DFT results

[HSE06@PBE] 1T-Se2Sn, two-dimensional crystal, 2 layers: ionization potential (IP) = 6.37 eV
[optB88-vdW] Ge2SSe (P21/m), sheet, 1 layer: ionization potential (IP) = 4.82 eV; vs experiment: Ge2SSe (alloy, Pnma): ionisation energy = 5.6 eV (XPS)
[PBE+D3(BJ)] Al3As2P(11-20) (P3m1), 8.0 Å film: ionization potential (IP) = 5.47 eV
[PBE] zircon-type BiO4V(110), 10.5 Å film: ionization potential (IP) = 7.64 eV